When rhombohedral Rb3Tl3CdBr8 in R-3m is calculated with r²SCAN+rVV10, the volume per atom is 39.3 Å^3/atom.
When hexagonal VIrSi in P-6m2 is calculated with r2SCAN, the volume per atom is 13.6 Å^3/atom.
When rhombohedral Mg2Pd4InSn in R-3m is calculated with r2SCAN, the volume per atom is 16.6 Å^3/atom.
When cubic ZnSnF6 in Fm-3m is calculated with r2SCAN, the volume per atom is 15.7 Å^3/atom. As measured, ZnSnF6 (R-3) has a volume of 13.55 Å³/atom (diffraction).
When orthorhombic K2NaOCl in Amm2 is calculated with r²SCAN+rVV10, the volume per atom is 23.5 Å^3/atom.
We ran r2SCAN on orthorhombic RbKPuO4 in Cmcm and found that its volume per atom is 18.1 Å^3/atom.
When orthorhombic La3Cu2Au3 in Cmcm is calculated with r2SCAN, the volume per atom is 23.7 Å^3/atom.
We ran r²SCAN+rVV10 on orthorhombic CsCoPuSe3 in Cmcm and found that its volume per atom is 29.7 Å^3/atom.
When Fe3PdP4 in Pm is calculated with r2SCAN, the volume per atom is 12.1 Å^3/atom.
When FeMo2Se4 in P-1 is calculated with r2SCAN, the volume per atom is 20.9 Å^3/atom.
When LiRh3Sn5 in Pbcm is calculated with r2SCAN, the volume per atom is 19.0 Å^3/atom.
When MoCl4 in P-31m is calculated with r²SCAN+U+rVV10, the volume per atom is 25.1 Å^3/atom.